Computed values

## InNPSc [R3m]
DFT (PBEsol) results
atomic volume: 19.2 Å³/atom

## Al6Ga2Te2Se3S3 [P3m1]
PBE+D3(BJ) results
calculated density: 3.743 g/cm³
⟨dNN⟩: 2.454 angstrom
cell parameter a: 3.761 angstrom
unit cell dimension c: 32.22 angstrom
Ga–neighbour distance averaged over the 4 closest atoms: 2.451 angstrom
Al–neighbour distance averaged over the 4 closest atoms: 2.492 angstrom

## S2Se2SnTa [Pm], 2D form, number of layers: 1
PET-MAD-S 1.6 (machine-learned potential) results
remark: doubtful: it includes the strain energy of another functional's geometry
ΔHf: -0.72 eV/atom

## (0001)-oriented alpha-Ga2O3 surface [R-3c], 4.5 Å thin film
HSE06@PBE results
calculated minimum vertical band gap: 4.141 eV
observed: bulk Ga2O3 (α (corundum), R-3c): smallest direct gap = 5.3 eV

## Mg4O3S [Pm-3m]
DFT (PBEsol) results
highest zone-center phonon frequency of the computed cell: 605.9 1/cm

## Si3CGe2 [P3m1], (11-20) surface, 5.5 Å film
DFT (PBE) results
remark: doubtful: it includes the strain energy of another functional's geometry
surface energy per unit area: 0.64 J/m^2

## Al2Mo [P4/mmm], neutral oxygen at an interstitial site (O_i), cell size N_atoms = 36
r2SCAN meta-GGA results
mean density of states in a window of roughly ±0.4 eV centred on EF: 0.379 states/eV per atom

## BrI3S4Sb4 [Pm], neutral vacancy on the sulfur sublattice (V_S) (site 1 of 4), 24 atoms per supercell, pure elements as reference
DFT-LDA results
remark: doubtful: it includes the strain energy of another functional's geometry
defect formation energy: 1.55 eV

## In2GaN3 [P3m1], neutral In vacancy (site 3 of 4), 36-atom cell
DFT (PBE) results
average outward breathing displacement of the defect's nearest neighbours: 0.150 angstrom
maximum change in position of a host atom: 0.215 angstrom

## AsNbSi [P4/nmm], bismuth-on-arsenic substitution (Bi_As), 1 in every 8 substituted
DFT (PBE) results
remark: doubtful: it includes the strain energy of another functional's geometry
substitutional energy: 1.70 eV

## ZnIn2Se4 [I-4], neutral Se interstitial, 35-atom cell, from the pure elements
DFT-LDA results
remark: doubtful: it includes the strain energy of another functional's geometry
defect formation energy: 1.53 eV

## TaNbWP3 [P3m1], Pb substituting for Ta, 1 in 4
optB86b-vdW results
mean density of states in a window of roughly ±0.4 eV centred on EF: 0.444 states/eV per atom

## beta-Si3N4 [P63/m]
HSE06@PBE results
calculated largest gap near EF: 5.807 eV
calculated gap between the highest occupied and lowest unoccupied levels: 5.807 eV
observed: Si3N4 (amorphous): band gap = 5.0 eV (stoichiometric)

## Li4AgCuBi2 [R3m], neutral Li-on-Ag antisite, 32-atom cell, from the pure elements
DFT (PBE) results
defect formation energy: -0.68 eV

## CsBiF6 [R-3], (11-20) surface, 4.1 Å film
HSE06@PBE results
calculated minimum vertical band gap: 5.347 eV

## CHfW [P3m1]
DFT (PBEsol) results
mean density of states in a window of roughly ±0.4 eV centred on EF: 0.444 states/eV per atom

## As3Ga4In2P3 [P3m1], tin-on-indium substitution (Sn_In) (next to 4 As), 1 in every 6 substituted
DFT (PBE) results
cell parameter a: 4.069 angstrom
unit cell dimension c: 20.32 angstrom
average distance from the impurity site to the 4 nearest atoms: 2.640 angstrom
relative change in volume per atom: 0.471 %

## CuAu-ordered AlAs2Ga [P-4m2]
PBEsol+D3(BJ) results
atomic volume: 22.6 Å³/atom

## C5HfNb2Ta2 [Cm], neutral vacancy on the carbon sublattice (V_C) (site 5 of 5), cell size N_atoms = 30
DFT (PBEsol) results
average outward breathing displacement of the defect's nearest neighbours: 0.080 angstrom
maximum change in position of a host atom: 0.125 angstrom

## chalcopyrite CuGaS2 [I-42d]
r2SCAN meta-GGA results
atomic volume: 18.6 Å³/atom
observed: volume = 18.75 Å³/atom (diffraction)

## Ni4SiGe3 [P21/m]
DFT (PBEsol) results
atomic volume: 12.8 Å³/atom

## Hg8SSeTe6 [Pmm2]
MACE-MPA-0+D3(BJ) (machine-learned potential) results
atomic volume: 33.4 Å³/atom

## C2MoSi [P3m1]
DFT (PBEsol) results
cell parameter a: 3.098 angstrom
unit cell dimension c: 16.49 angstrom

## (010)-oriented orthorhombic PtSi surface, 7.2 Å thin film
MACE-MPA-0 (machine-learned potential) results
surface energy per unit area: 1.46 J/m^2

## Ni3In2Bi2 [C2/m], (001) surface, 15.4 Å film
r2SCAN meta-GGA results
⟨dNN⟩: 2.609 angstrom
distance between the top and bottom atomic planes of the slab: 13.92 angstrom
separation of the closest pair of atoms: 2.463 angstrom

## Cs2Zn2B2As3PO16 [P1]
DFT-LDA results
energy of mixing ΔE_mix (reference states: CsZnBP2O8 and CsZnBAs2O8, both in space group P-1): 2.432 meV atom⁻¹

## wurtzite AsIn
HSE06+D3(BJ) results
calculated energy gap: 0.45 eV
observed: AsIn (wurtzite, P63mc): band gap = 0.48 eV (nanostructure, 10 K, polarized photocurrent spectroscopy)

## (110)-oriented chalcopyrite CuInS2 surface, 3.9 Å thin film
PET-OMAD-S+D3(BJ) (machine-learned potential) results
surface energy per unit area: 0.68 J/m^2

## Sb4Se3Te3 [P1], neutral vacancy on the antimony sublattice (V_Sb) (site 1 of 4), 30 atoms per supercell, pure elements as reference
optB88-vdW results
remark: doubtful: it includes the strain energy of another functional's geometry
defect formation energy: 0.95 eV

## anti-CdI2-type Ti2O [P-3m1], (11-20) surface, 4.4 Å film
DFT (PBE) results
mean density of states in a window of roughly ±0.2 eV centred on EF: 0.968 states/eV per atom

## (010)-oriented ScSi2Sn2Sr surface [Amm2], 8.5 Å thin film
PET-OMAD-S (machine-learned potential) results
surface energy per unit area: 0.62 J/m^2

## AgAs2Co [P-3m1]
DFT-LDA results
mean density of states in a window of roughly ±0.2 eV centred on EF: 0.698 states/eV per atom
mean carrier speed at the Fermi energy: 3.855 10⁵ m/s